Computed values

Task: estimate the r2SCAN meta-GGA result for a Cd dopant on a Cu site (Cd_{Cu}) in V4Cu3NaO12 (space group Im-3, no. 204) (1 out of 6) (remark: doubtful: the cells may differ in a second way, such as a distortion that only some of them made, so their differences needn't come from the stated change).
Answer: lattice constant a 7.315 Å and change in average atomic volume 4.495 %

Task: estimate the r2SCAN meta-GGA result for CuNi2Ti (space group P4/mmm, no. 123).
Answer: lattice constant a 3.040 Å, lattice constant c 5.195 Å, mass density 7.916 g/cm^3, average nearest-neighbor distance ⟨dNN⟩ 2.503 Å and minimum interatomic distance 2.494 Å

Task: estimate the r2SCAN+D3(BJ) result for a Ta dopant on a Ga site (Ta_{Ga}) (site 2 of 2) in gamma-GaSe (1 out of 14).
Answer: lattice constant a 3.776 Å, lattice constant c 24.03 Å, doped-site bond distance d_avg, averaged over the 4 nearest neighbours 2.529 Å and change in average atomic volume 0.810 %

Q: What does r2SCAN meta-GGA give for InLiFr2Cl6 (space group Fm-3m, no. 225)?
A: The lattice constant a is 10.44 Å.

Task: estimate the r2SCAN meta-GGA result for a Si dopant on an In site (Si_{In}) (next to 4 As) in Ga5In3As7Sb (space group P1, no. 1) (1 out of 6).
Answer: lattice constant a 4.155 Å, length of lattice vector b 9.232 Å, lattice constant c 11.03 Å, doped-site bond distance d_avg, averaged over the 4 nearest neighbours 2.417 Å and change in average atomic volume -1.101 %

Q: What does r2SCAN meta-GGA give for a Zn dopant on a vanadium site (Zn_{V}) in tetragonal VLaO4 (1 out of 6)?
A: The lattice constant a is 7.481 Å, the lattice constant c is 6.559 Å, the doped-site bond distance d_avg, averaged over the 4 nearest neighbours is 1.828 Å and the change in average atomic volume is 0.598 %.

Q: What does r2SCAN meta-GGA give for a Si dopant on an Al site (Si_{Al}) (site 1 of 2) in Al2In4P3As3 (space group P3m1, no. 156) (1 out of 8)?
A: The lattice constant a is 4.155 Å, the lattice constant c is 20.27 Å, the doped-site bond distance d_avg, averaged over the 4 nearest neighbours is 2.469 Å and the change in average atomic volume is 0.189 %.

Task: estimate the DFT (PBEsol) result for Al2Ni2PtCo (space group P4mm, no. 99).
Answer: lattice constant a 2.829 Å, lattice constant c 8.991 Å, mass density 9.817 g/cm^3, average nearest-neighbor distance ⟨dNN⟩ 2.458 Å and minimum interatomic distance 2.402 Å

When PbVO3Cl (Pnma) is measured, a = 10.058, b = 5.289, c = 7.187 Å (single crystal, 298 K, single-crystal X-ray diffraction, on the paper's own axes).
Q: What does r2SCAN meta-GGA give for PbVO3Cl (space group Pnma)?
A: The lattice constant a is 10.20 Å, the length of lattice vector b is 5.273 Å and the lattice constant c is 7.189 Å.

Q: What does r2SCAN meta-GGA give for AlZnNiSc (space group Imm2, no. 44)?
A: The lattice constant a is 4.361 Å, the length of lattice vector b is 4.363 Å, the lattice constant c is 6.147 Å, the mass density is 5.564 g/cm^3, the average nearest-neighbor distance ⟨dNN⟩ is 2.667 Å and the avg. distance from Zn to its 8 NNs is 2.668 Å.

Q: What does r2SCAN meta-GGA give for Pt5In (space group Cmmm)?
A: The lattice constant a is 4.022 Å, the length of lattice vector b is 11.96 Å, the lattice constant c is 3.962 Å, the mass density is 19.00 g/cm^3, the average nearest-neighbor distance ⟨dNN⟩ is 2.791 Å and the minimum interatomic distance is 2.777 Å.

Task: estimate the DFT (PBEsol) result for LaFe2Si (space group R3m).
Answer: lattice constant a 3.910 Å, lattice constant c 15.73 Å, mass density 6.664 g/cm^3, average nearest-neighbor distance ⟨dNN⟩ 2.488 Å and minimum interatomic distance 2.276 Å

Task: estimate the r2SCAN meta-GGA result for Se substituting for C (site 1 of 2) in TaNb2CN2 (space group P3m1) (1 in 8).
Answer: lattice constant a 3.022 Å, lattice constant c 16.80 Å, doped-site bond distance d_avg, averaged over the 6 nearest neighbours 2.409 Å and change in average atomic volume 2.616 %

Task: estimate the r2SCAN meta-GGA result for P substituting for O (site 8 of 9) in Ba2Ru7O18 (space group P-1) (1 in 18) (remark: doubtful).
Answer: lattice constant a 6.902 Å, length of lattice vector b 7.167 Å, lattice constant c 7.480 Å, doped-site bond distance d_avg, averaged over the 2 nearest neighbours 1.606 Å and change in average atomic volume -0.454 %

Task: estimate the r2SCAN meta-GGA result for AlPd12Mg3 (space group P4/mmm, no. 123).
Answer: lattice constant a 3.930 Å and lattice constant c 15.56 Å

Task: estimate the r2SCAN meta-GGA result for a Ni dopant on a Pd site (Ni_{Pd}) (next to 2 Mg and 10 Pd) in Pd5Mg (space group R32, no. 155) (1 out of 20).
Answer: lattice constant a 4.788 Å, lattice constant c 13.62 Å, doped-site bond distance d_avg, averaged over the 12 nearest neighbours 2.741 Å and change in average atomic volume -0.849 %

Q: What does DFT (PBEsol) give for a vanadium dopant on a Mn site in Mn4HfSc (space group F-43m, no. 216) (1 out of 16)?
A: The lattice constant a is 6.882 Å, the doped-site bond distance d_avg, averaged over the 6 nearest neighbours is 2.445 Å and the change in average atomic volume is 0.911 %.

Task: estimate the r2SCAN meta-GGA result for a C dopant on a N site (C_{N}) (site 2 of 2) in ZnSc4N3 (space group P63/mmc, no. 194) (16.7% C doping).
Answer: lattice constant a 3.210 Å, lattice constant c 24.97 Å, doped-site bond distance d_avg, averaged over the 6 nearest neighbours 2.248 Å and change in average atomic volume 2.542 %

Task: estimate the r2SCAN meta-GGA result for Sn substituting for Al in La5GaAl2 (space group I4/mcm) (1 in 8) (remark: doubtful: the cells may differ in a second way, such as a distortion that only some of them made, so their differences needn't come from the stated change).
Answer: lattice constant a 8.580 Å and lattice constant c 13.17 Å

Q: What does r2SCAN meta-GGA give for NbWCr2 (space group P4/mmm)?
A: The lattice constant a is 4.310 Å and the lattice constant c is 3.043 Å.

Q: What does r2SCAN meta-GGA give for a Cd dopant on an In site (Cd_{In}) (site 2 of 3) in In5Zr2Mg (space group Pbam, no. 55) (1 out of 20)?
A: The lattice constant a is 6.245 Å, the length of lattice vector b is 12.51 Å, the lattice constant c is 4.450 Å, the doped-site bond distance d_avg, averaged over the 12 nearest neighbours is 3.124 Å and the change in average atomic volume is -0.446 %.

In experiments on MnCoGe (P63/mmc), a = 4.087, c = 5.316 Å (hexagonal Ni2In-type, X-ray diffraction).
Task: estimate the DFT (PBEsol) result for MnCoGe (space group P63/mmc).
Answer: lattice constant a 4.021 Å and lattice constant c 5.023 Å

Task: estimate the r2SCAN+rVV10 result for Ta2W3S9Se (space group R3m).
Answer: lattice constant a 3.246 Å and lattice constant c 92.94 Å

Measurements on ThSi2 (P6/mmm) find a = 3.985, c = 4.22 Å (diffraction) and a density of 7.78 g/cm³ (β, hexagonal, theoretical (X-ray) density).
Task: estimate the r2SCAN meta-GGA result for AlB2-type ThSi2.
Answer: lattice constant a 4.113 Å, lattice constant c 4.178 Å, mass density 7.821 g/cm^3, average nearest-neighbor distance ⟨dNN⟩ 2.637 Å and minimum interatomic distance 2.374 Å

Q: What does r2SCAN meta-GGA give for a Ge dopant on a Ga site (Ge_{Ga}) in Ga2CuHf6 (space group P-62m, no. 189) (1 out of 6)?
A: The lattice constant a is 7.687 Å, the lattice constant c is 3.401 Å, the doped-site bond distance d_avg, averaged over the 9 nearest neighbours is 2.869 Å and the change in average atomic volume is -0.211 %.

Task: estimate the r2SCAN meta-GGA result for a Hf dopant on a Ti site (Hf_{Ti}) (site 1 of 3) in Ti4Li3O8 (space group C2/m, no. 12) (12.5% Hf doping).
Answer: lattice constant a 8.123 Å, length of lattice vector b 8.386 Å, lattice constant c 5.772 Å, doped-site bond distance d_avg, averaged over the 6 nearest neighbours 2.085 Å and change in average atomic volume 2.268 %

Q: What does DFT (PBEsol) give for Fe5ZrHf4 (space group P4/mmm, no. 123)?
A: The lattice constant a is 3.100 Å, the lattice constant c is 15.47 Å, the mass density is 12.11 g/cm^3, the average nearest-neighbor distance ⟨dNN⟩ is 2.679 Å and the minimum interatomic distance is 2.675 Å.

Q: What does HSE06 hybrid DFT give for Cs4HClBr2 (space group P2/m, no. 10)?
A: The lattice constant a is 8.662 Å, the length of lattice vector b is 5.003 Å and the lattice constant c is 8.698 Å.

Q: What does r2SCAN meta-GGA give for SnBa3N (space group P63/mmc, no. 194)?
A: The lattice constant a is 7.703 Å, the lattice constant c is 6.713 Å, the mass density is 5.244 g/cm^3, the average nearest-neighbor distance ⟨dNN⟩ is 2.921 Å and the minimum interatomic distance is 2.688 Å.

Task: estimate the r2SCAN meta-GGA result for a Sn dopant on an In site (Sn_{In}) in InRh2Si (space group P4/mmm, no. 123) (1 out of 8).
Answer: lattice constant a 2.904 Å, lattice constant c 6.968 Å, doped-site bond distance d_avg, averaged over the 12 nearest neighbours 2.913 Å and change in average atomic volume 0.251 %

Q: What does r2SCAN+rVV10 give for MgSnO2 (space group Pmm2)?
A: The lattice constant a is 3.758 Å, the length of lattice vector b is 11.41 Å, the lattice constant c is 4.661 Å, the mass density is 4.363 g/cm^3, the average nearest-neighbor distance ⟨dNN⟩ is 2.042 Å and the average layer-to-layer distance is 4.661 Å.

Q: What does r2SCAN meta-GGA give for a Zn dopant on a Pt site (Zn_{Pt}) (site 1 of 4) in Pt9ZrMg2 (space group P4/mmm, no. 123) (1 out of 18)?
A: The lattice constant a is 3.983 Å, the lattice constant c is 11.72 Å, the doped-site bond distance d_avg, averaged over the 12 nearest neighbours is 2.795 Å and the change in average atomic volume is -0.108 %.